{"compound": "CoSbS", "space_group": "P2₁3, #198", "method": "SevenNet-l3i5 (machine-learned potential)", "V/N [Å3/atom]": 16.7, "experimental value": "CoSbS (Pmn21): volume = 17.15 Å³/atom (diffraction)"}
{"compound": "ordered Si₀.₅Ge₀.₅", "space_group": "P3m1, #156", "method": "DFT-PBE", "calculated minimum vertical band gap [eV]": 0.782}
{"compound": "Ta2W2O11", "space_group": "R-3m", "method": "DFT (LDA)", "remark": "doubtful: it includes the strain energy of another functional's geometry", "E_form [eV per atom]": -2.72}
{"compound": "HfSiO₄(100) surface", "space_group": "P4̄2₁m, #113", "system": "6.7 Å film", "method": "WC", "electron affinity χ [eV]": 4.21}